DFT results

## ordered Sc0.5Al0.5N (P4/mmm), biaxially strained by -1.2% in the (001) plane
DFT-r2SCAN results
strain energy: 4.588 meV per atom
mean in-plane stress (negative in compression): -5.995 GPa

## Sn5SSe3Te (I4mm)
r2SCAN+SOC results
volume: 28.4 Å³/atom

## WSn3S6Te2 (P3m1)
r2SCAN+rVV10 results
density of states within about 0.4 eV of the Fermi energy: 0.198 states/eV per atom

## PtPdNi2Si2 (P4mm)
rev-vdW-DF2+SOC results
density of states within about 0.2 eV of the Fermi energy: 0.161 states/eV per atom

## La2ScRhZn2 (I4/mmm)
DFT-r2SCAN results
mass density: 6.777 g cm⁻³
average distance from each atom to its closest neighbor: 3.042 Å
lattice parameter a: 5.050 Å
cell length c: 21.38 Å
mean Sc–neighbor distance (8 nearest neighbors): 3.018 Å
mean La–neighbor distance (8 nearest neighbors): 3.133 Å

## Cd2GeSe4 (I-42m), (001) plane strained biaxially by +2.4%, remaining dimensions unchanged
DFT-r2SCAN results
average distance from each atom to its closest neighbor: 2.464 Å
minimum first-shell coordination distance d_min of Se: 2.375 Å
longest Se bond length in the first coordination shell: 2.687 Å

## Cu2ZnSnSeTe3 (Cm), +2% biaxial strain in the (001) plane
r2SCAN-L results
density of states within about 0.2 eV of the Fermi energy: 0.071 states/eV per atom

## Cu2ZnSnSe2S2 (Cmm2)
DFT-PBEsol results
volume: 21.0 Å³/atom

## GaB2NP2 (P3m1)
DFT-HSE06 results
theoretical bandgap: 2.02 eV

## kesterite Cu2NiGeS4
DFT-r2SCAN results
formation energy from the elements: -0.41 eV/atom

## PtN2O2 (R-3m), biaxially strained by +1.5% in the (0001) plane
PBEsol0 results
theoretical bandgap: 3.84 eV

## InGaZnO4 (R3m)
DFT-r2SCAN results
lattice parameter a: 3.319 Å
cell length c: 25.81 Å
mass density: 6.351 g cm⁻³
average distance from each atom to its closest neighbor: 1.986 Å
minimum first-shell coordination distance d_min of Zn: 1.974 Å
longest Zn bond length in the first coordination shell: 1.997 Å
measured: InGaZnO4 (R-3m): density 6.1 g/cm³ (single crystal, epitaxial film, X-ray reflectivity)

## CmPd2 (Fd-3m)
DFT-r2SCAN results
remark: not the ground state
net magnetization: 2.38 μB per atom

## Na2Al2SeS3 (P1)
MN12-SX results
theoretical bandgap: 4.06 eV

## MgHfO3 (R-3)
DFT-HSE06 results
theoretical bandgap: 6.77 eV

## CdLa2SiO6 (R-3)
SCAN0 results
theoretical bandgap: 6.67 eV

## Y2Ag3 (I4/mmm)
DFT-PBEsol results
room-temperature resistivity: 24.9 μΩ·cm

## Au3Si (P63/mmc)
r2SCAN-L results
density of states within about 0.2 eV of the Fermi energy: 0.298 states/eV per atom

## Co3Ni (Pm-3m)
DFT-r2SCAN results
net magnetization: 1.57 μB per atom

## TiTaHfAl5 (P4/mmm)
r2SCAN-L results
density of states within about 0.2 eV of the Fermi energy: 0.408 states/eV per atom

## MgTe (R-3m), +2% strain applied along the [11-20] axis
vdW-DF results
remark: without LO-TO splitting
highest-frequency Γ mode without LO–TO splitting: 241 cm⁻¹

## D019 MoIr3
DFT-r2SCAN results
volume: 14.4 Å³/atom
measured: volume 14.29 Å³/atom (diffraction)

## MoIrAl (Imma)
DFT-PBEsol results
remark: without LO-TO splitting
highest-frequency Γ mode without LO–TO splitting: 377 cm⁻¹

## Mg3Sc4Ti (P4/mmm)
r2SCAN+rVV10+SOC results
formation energy from the elements: -0.01 eV/atom

## Ca3BSbO3 (P63/mmc)
MACE-MPA-0+D3(BJ) (machine-learned potential) results
remark: without LO-TO splitting
highest-frequency Γ mode without LO–TO splitting: 1248 cm⁻¹

## Pt3Ni2 (C2/m)
DFT (LDA) results
remark: doubtful: it includes the strain energy of another functional's geometry
formation energy from the elements: -0.02 eV/atom

## ZnCdAl2Cl8 (P1)
HSE06+D3(BJ) results
theoretical bandgap: 4.13 eV

## LaScRh (P4/nmm)
vdW-DF2 results
remark: doubtful: it relaxed to a cell whose proportions differ from the given one's by over 8%
volume: 25.8 Å³/atom

## Y2VAu3 (R-3m)
rVV10 results
remark: doubtful: it includes the strain energy of another functional's geometry
formation energy from the elements: -0.37 eV/atom

## La2Ge2Te (R-3m)
PET-OMat-S (machine-learned potential) results
volume: 28.4 Å³/atom

## SrAuCuSi2 (I-4m2), -1.6% strain applied along the [001] axis
MS0 results
theoretical bandgap: 0.00 eV

## Ta6Cr2MoCo3 (Immm)
r2SCAN+rVV10 results
density of states within about 0.4 eV of the Fermi energy: 0.548 states/eV per atom
spin polarization ratio near the Fermi energy: 44.06 %
largest on-site spin moment: 1.398 μB